DFT results

Crystal	Space group	Case	measured	Theory	Result
NiCoCuO₄	Imma	Cl(O) defect (next to 1 Co, 1 Cu and 2 Ni), site fraction 1/16	-	r2SCAN	lattice constant a 5.739 Å; lattice constant b 5.868 Å; lattice constant c 8.099 Å; mean distance from the doped site to its 4 nearest neighbours 2.241 Å; change in volume per atom 4.682 %
Zr₂Hf₃S₉Te	Cm	-	-	HSE06+D3	lattice constant a 31.71 Å; lattice constant b 3.666 Å; lattice constant c 6.209 Å; density 5.218 g/cm³; mean distance to the nearest neighbour 2.552 Å; β of the conventional cell 90.50 °
AmOBr	P4/nmm	-	a = 3.982, c = 7.644 Å (diffraction)	PBEsol	lattice constant a 3.891 Å; lattice constant c 8.087 Å
ScS	P6₃/mmc	-	-	r2SCAN	lattice constant a 3.641 Å; lattice constant c 12.37 Å
Zn₄P₆N₁₂O	I4̄3m	Sb(Zn) defect, site fraction 1/8	-	r2SCAN	lattice constant a 8.072 Å; mean distance from the doped site to its 4 nearest neighbours 2.346 Å; change in volume per atom 1.826 %
W₃TaSSe₇	Cm	-	-	r2SCAN+D3(BJ)	lattice constant a 26.43 Å; lattice constant b 3.318 Å; lattice constant c 5.756 Å
Fe3Co4	I4/mmm	-	-	r2SCAN	lattice constant a 2.831 Å; lattice constant c 19.82 Å
γ-InSe	R3m	-	a = 4.001 Å (γ, single crystal)	r2SCAN+D3(BJ)	lattice constant a 4.020 Å; lattice constant c 25.42 Å
MoWS₂Se₂	Pmn2₁	Sc(W) defect, site fraction 1/4	-	r2SCAN+rVV10	lattice constant a 3.290 Å; lattice constant b 12.79 Å; lattice constant c 5.688 Å; mean distance from the doped site to its 6 nearest neighbours 2.553 Å; change in volume per atom 2.129 %
Hf5TiC3N3	P3m1	O substituting for C (site 1 of 3), 1 in 9	-	r2SCAN	lattice constant a 3.217 Å; lattice constant c 15.66 Å; mean distance from the doped site to its 6 nearest neighbours 2.344 Å; change in volume per atom -0.111 %
TlNaO	Pmmn	Pb(Tl) defect, site fraction 1/8	-	r2SCAN	lattice constant a 3.458 Å; lattice constant b 4.473 Å; lattice constant c 7.929 Å; mean distance from the doped site to its 2 nearest neighbours 2.220 Å; change in volume per atom 1.014 %
Ru₂MnNb	P4/mmm	-	-	r2SCAN	lattice constant a 4.304 Å; lattice constant c 3.175 Å
Cd7ZnSeTe7	Cm	S substituting for Te (site 3 of 7), 1 in 21	-	r2SCAN	lattice constant a 7.860 Å; lattice constant b 4.538 Å; lattice constant c 29.83 Å; mean distance from the doped site to its 4 nearest neighbours 2.583 Å; change in volume per atom -1.339 %
GeSi₁₃	R3m	-	-	r2SCAN	lattice constant a 3.858 Å; lattice constant c 66.10 Å
SnZr₅Ge₂	Fmmm	Ga(Sn) defect, site fraction 1/4	-	r2SCAN	lattice constant a 10.18 Å; lattice constant b 10.18 Å; lattice constant c 12.71 Å; mean distance from the doped site to its 10 nearest neighbours 2.991 Å; change in volume per atom -0.942 %
ordered In₀.₄Ga₀.₆N	I4̄m2	-	-	r2SCAN	lattice constant a 3.307 Å; lattice constant c 23.68 Å